First-principles data

When intermetallic Mn3Ir (#194) is calculated with r²SCAN, the volume per atom is 14.1 A^3/atom.
We ran r²SCAN on intermetallic IrCuSn4 (#141) and found that its volume per atom is 21.7 A^3/atom.
We ran r2SCAN+rVV10 on AgSnSi2Te6 (#15) and found that its volume per atom is 31.3 A^3/atom.
When intermetallic HfZrNi (#69) is calculated with r²SCAN, the volume per atom is 18.0 A^3/atom.
We ran r2SCAN+rVV10 on Na2Sr5Cl12 (C2/m) and found that its volume per atom is 28.1 A^3/atom.
We ran r²SCAN on HfPt2Al3 (Pmc21) and found that its volume per atom is 16.7 A^3/atom.
We ran r²SCAN on Ba3AmTa2O9 (barium americium tantalum oxide) (#164) and found that its volume per atom is 15.4 A^3/atom.
We ran r2SCAN+rVV10 on C2H8MnN10 (#4) and found that its volume per atom is 9.9 A^3/atom. Measurements on C2H8MnN10 (P21) find a volume of 10.64 Å³/atom (173 K, diffraction).